DFT results

We ran DFT (PBE) on InN in F-43m and found that its average volume per atom is 16.0 Å³/atom. Measurements on InN (P63mc) find a volume of 15.39 Å³/atom (diffraction).
We ran DFT (PBEsol) on ZrHfSiO6 in P2221 (P2221 order with 100% unlike pairs) and found that its average volume per atom is 20.7 Å³/atom.
When InAlO3 in R32 (R32-type order, 88% pairs of dissimilar atoms) is calculated with SevenNet-0+D3(BJ) (machine-learned potential), the average volume per atom is 10.7 Å³/atom.
We ran MACE-MPA-0 (machine-learned potential) on ErPt5 in P6/mmm and found that its average volume per atom is 18.3 Å³/atom.
When diamond (C) (under 1.5 GPa) is calculated with DFT (LDA), the average volume per atom is 5.5 Å³/atom. When C (Fd-3m) at ambient pressure is measured, the volume is 5.67 Å³/atom (diffraction).
We ran PET-OMAD-S (machine-learned potential) on Ba3ZrTi2O9 in P4mm (+0.75% biaxial strain in the (001) plane) and found that its average volume per atom is 13.4 Å³/atom.
We ran MACE-MPA-0 (machine-learned potential) on Nb3ZrO8 in Pmm2 and found that its average volume per atom is 11.2 Å³/atom.
We ran DFT (PBEsol) on face-centered cubic Co and found that its average volume per atom is 10.4 Å³/atom. In the lab, it shows a volume of 11.13 Å³/atom (291 K, diffraction).